[HSE06@PBE] lithium fluoride (LiF) (space group Fm-3m), -1% uniaxial strain along [001]: calculated minimum direct energy gap = 11.07 eV; vs experiment: unstrained LiF (NaCl structure, Fm-3m): band gap 13.6 eV
[PBE0@PBE] In5Al3P7As (space group Cm), -1.5% biaxial strain in the (001) plane: calculated minimum direct energy gap = 2.671 eV
[PBE] ZrPtSn (space group F-43m): calculated minimum direct energy gap = 1.577 eV
[TPSS] magnesium germanium nitride (MgGeN2) (space group P3m1), +3% uniaxial strain along [0001], other dimensions held: calculated minimum direct energy gap = 0.160 eV; vs experiment: MgGeN2 (Pna21): band gap 4.28 eV (film, optical transmittance)
[LDA] InAl2Sb3 (space group P3m1), at 1.5 GPa: calculated minimum direct energy gap = 0.616 eV
[PBE+D4] B3 aluminum phosphide: calculated minimum direct energy gap = 3.094 eV; vs experiment: smallest direct gap 3.62 eV (experimental value from Madelung's handbook)
[LDA] NaAu3S2 (space group Fd-3m): calculated minimum direct energy gap = 0.163 eV
[HSE06@PBE] Si2CN4 (space group Aea2), +2% biaxial strain in the (001) plane: calculated minimum direct energy gap = 5.796 eV
[HSE06@PBE] GeSi5 (space group P3m1), +1% biaxial strain in the (0001) plane: calculated minimum direct energy gap = 1.171 eV
[revTPSS] BAlAs2 (space group Pmn2_1): calculated minimum direct energy gap = 0.423 eV
[PBE0] NaNCO (space group R3m), +2.4% uniaxial strain along [0001], other dimensions held: calculated minimum direct energy gap = 6.706 eV
[revPBE] Pt2BaTe3 (space group P4_12_12): calculated minimum direct energy gap = 0.793 eV
[PBE+D3(BJ)] lithium hydroxide (LiOH) (space group P4/nmm): calculated minimum direct energy gap = 4.372 eV
[HSE06@PBE] matlockite-type bismuth oxyiodide: calculated minimum direct energy gap = 2.548 eV; vs experiment: smallest direct gap 1.94 eV (298 K, optical absorption)
[optB88-vdW] SnCdSi2O6 (space group C2/c), +2.4% biaxial strain in the (001) plane: calculated minimum direct energy gap = 2.921 eV
[r²SCAN+rVV10] Sc2Ge2Te5 (space group P-3m1), -1% biaxial strain in the (11-20) plane: calculated minimum direct energy gap = 0.699 eV